Within r²SCAN, a sheet of CdHgTe2 is found to have an electron affinity of 3.9 eV.

Within SevenNet-0 (machine-learned potential), Al1 Ba2 Pd6 Sb1 (space group R-3m) is found to have a softest optical mode frequency at q = 0 (negative if unstable) of 32.78 cm⁻¹.

A (010)-oriented surface of Ca1 O6 Sr5 (space group C2/m) (10.8 Å thin film) was studied in LDA, where its electron affinity equals 1.5 eV.

BeTl2GeTe4 (space group I-42m) was studied in r²SCAN, where its volume per atom equals 31 Å³ per atom.

Within r²SCAN, a (10-11)-oriented surface of Au2 Pt1 (space group P-3m1) (11.6 Å thin film) is found to have a density of electronic states g(E) within roughly 0.2 eV on either side of the Fermi level of 0.436 states/eV per atom.

Ge_i[0] in Ga1 Ge1 Se1 (space group R-3m) (24-atom cell, chemical potentials of the pure elements) was studied in rVV10 (remark: doubtful), where its defect formation energy equals 2.1 eV.

A (010)-oriented surface of Nb1 P2 (space group C2/m) (4.9 Å thin film) was studied in r²SCAN, where its work function Φ equals 4.4 eV.

V_S[0] in Be2 S1 Se5 Zn4 (space group P3m1) (48-site supercell) was studied in r2SCAN+rVV10, where its theoretical widest DOS gap near the Fermi level EF equals 1.875 eV and its theoretical highest occupied to lowest unoccupied eigenvalue gap equals 1.875 eV.

Within HSE06, Ag12 Al1 Sn3 (space group P4/mmm) is found to have an E_f of 0.0 eV atom⁻¹.

A (110)-oriented surface of Ag1 Ru1 Sc1 Y1 (space group P4mm) (7.0 Å thin film) was studied in HSE06, where its theoretical energy band gap equals 0.0 eV.

Within HSE06, a (110)-oriented surface of As1 In2 P1 (space group P4/mmm) (5.6 Å thin film) is found to have a theoretical energy band gap of 0.0 eV.

Within SCAN, delta-Al3Ni2 (space group P-3m1) is found to have a density of electronic states g(E) within roughly 0.4 eV on either side of the Fermi level of 0.275 states/eV per atom.

An ultrathin sheet of Ca2 I6 Pb1 (space group P-31m) (layer number N = 1) was studied in LDA, where its electron band mass equals 0.77 m_e.

Within SevenNet-0 (machine-learned potential), CaAu2Al (space group P63/mmc) is found to have an E_f of -0.7 eV atom⁻¹.

Zr5Pt3 (space group P63/mcm) was studied in PBEsol, where its density of electronic states g(E) within roughly 0.4 eV on either side of the Fermi level equals 1.091 states/eV per atom.

Ca1 Mn2 O6 Sn1 (space group R3) was studied in HISS, where its theoretical widest DOS gap near the Fermi level EF equals 2.723 eV, its theoretical highest occupied to lowest unoccupied eigenvalue gap equals 2.723 eV and its largest local spin magnetic moment μ_spin equals 4.367 Bohr magnetons.

Ba3SrS2H4 (space group Cm) was studied in PBEsol, where its hole effective mass (harmonic mean over directions) equals 0.586 m_e, its Voigt–Reuss–Hill shear modulus equals 21.44 GPa, its E_VRH equals 54.26 GPa, its maximum phonon frequency at Γ (simulation cell) equals 807.2 cm⁻¹, its E_mix (ref. Ba2SH2 and Sr2SH2, both P-3m1) equals 9.228 meV/atom and its isotropic Poisson ratio (VRH) equals 0.265.

Within vdW-DF, a (11-20)-oriented surface of Ag1 Sc1 Sn1 (space group P-6m2) (7.0 Å thin film) is found to have a density of electronic states g(E) within roughly 0.2 eV on either side of the Fermi level of 0.777 states/eV per atom.

Within r²SCAN, the (110) surface of Ge2STe (space group P21/m) (9.9 Å film) is found to have a surface energy γ of 0.2 J/m².

ScCu4Sn (space group F-43m) was studied in r²SCAN, where its density of electronic states g(E) within roughly 0.4 eV on either side of the Fermi level equals 0.554 states/eV per atom.

Within LDA, V_Ca[0] (site 2 of 3) in As4 Ca5 P4 (space group C2/m) (26-site supercell) (remark: doubtful: the moment doesn't fit the electron count, so bands are partly filled on this k-mesh) is found to have a net spin magnetisation per cell of 1.054 Bohr magnetons and a largest local spin magnetic moment μ_spin of 0.084 Bohr magnetons.

Within GW (G₀W₀@r2SCAN), Ba2 I1 P7 (space group P21/m) is found to have a theoretical widest DOS gap near the Fermi level EF of 2.724 eV and a theoretical highest occupied to lowest unoccupied eigenvalue gap of 2.724 eV.

Ag1 Al1 Cu2 (space group Pmmn) was studied in PET-OMat-S (machine-learned potential), where its softest optical mode frequency at q = 0 (negative if unstable) equals 93.30 cm⁻¹.

Within SevenNet-0 (machine-learned potential), the (100) surface of Sr2Au2Al (space group Fdd2) (10.8 Å film) is found to have a surface energy γ of 0.5 J/m².

A (11-20) film of PtPdNi2 (about 8 Å thick, with Zn for the outermost Pd) was studied in BEEF-vdW, where its work function Φ equals 4.9 eV.

Within r²SCAN, V_Y[0] in H2 S1 Se1 Y2 (space group P-3m1) (24-site supercell) (remark: doubtful: the moment doesn't fit the electron count, so bands are partly filled on this k-mesh) is found to have a net spin magnetisation per cell of 2.778 Bohr magnetons and a largest local spin magnetic moment μ_spin of 0.434 Bohr magnetons.

V_P[0] (next to 1 Ga and 3 In) in As3 Ga1 In4 P2 (space group P1) (30-atom cell, chemical potentials of the pure elements) was studied in PBEsol, where its defect formation energy equals 2.5 eV.

Within HSE06, a (001)-oriented surface of Cu1 S2 Sb1 (space group C2/c) (10.6 Å thin film) (remark: doubtful) is found to have a theoretical smallest direct gap of 0.601 eV. Measurements on bulk Cu1 S2 Sb1 (Pnma) find a smallest direct gap of 1.45 eV (powder, diffuse reflectance).

A (110)-oriented surface of Co2 Mg1 Zr3 (space group P4/mmm) (6.5 Å thin film) was studied in PBEsol, where its net magnetization equals 0.0 Bohr magnetons per atom.

Within v2-sregTM, the (110) surface of MoRu2Ni2 (space group I4mm) (7.4 Å film) is found to have a density of electronic states g(E) within roughly 0.2 eV on either side of the Fermi level of 1.430 states/eV per atom.

H_i[0] in As1 P1 Rh1 (space group P1) (36-site supercell) was studied in HSE06, where its theoretical widest DOS gap near the Fermi level EF equals 0.304 eV and its theoretical highest occupied to lowest unoccupied eigenvalue gap equals 0.000 eV.

Cr substituting for Te in alpha-TeO2 (space group P41212) (1 in 8) was studied in r2SCAN+rVV10, where its net spin magnetisation per cell equals 2 Bohr magnetons and its largest local spin magnetic moment μ_spin equals 1.550 Bohr magnetons.